## NbMoSe2S2 (P3m1), 10% unlike-species pairs, P3m1 ordering
DFT (LDA) results
volume per atom: 18.8 Å^3/atom

## MnCoNi2 (Pmmm)
PET-OMat-S (machine-learned potential) results
volume per atom: 11.4 Å^3/atom

## NaCl-type tin arsenide
DFT-PBE results
volume per atom: 24.5 Å^3/atom

## ordered AlP0.5Sb0.5 (R3m), +2% equibiaxial strain in (0001)
DFT-PBE results
volume per atom: 26.0 Å^3/atom

## cubic strontium titanate, ε_[110] = +1.6%, uniaxial
DFT-PBEsol results
volume per atom: 11.9 Å^3/atom
expt.: unstrained SrTiO3 (Pm-3m): volume = 11.91 Å³/atom (diffraction)

## 18R-zinc sulfide
Stillinger-Weber (force field) results
volume per atom: 19.7 Å^3/atom
expt.: ZnS (4-layer polytype, P63mc): volume = 19.81 Å³/atom (diffraction)

## zinc-blende aluminum phosphide (F-43m), ε_[110] = +1.2%, uniaxial
DFT-r2SCAN results
volume per atom: 20.7 Å^3/atom

## LaBiFe2O6 (R32), -0.8% equibiaxial strain in (0001)
DFT-PBEsol results
volume per atom: 11.1 Å^3/atom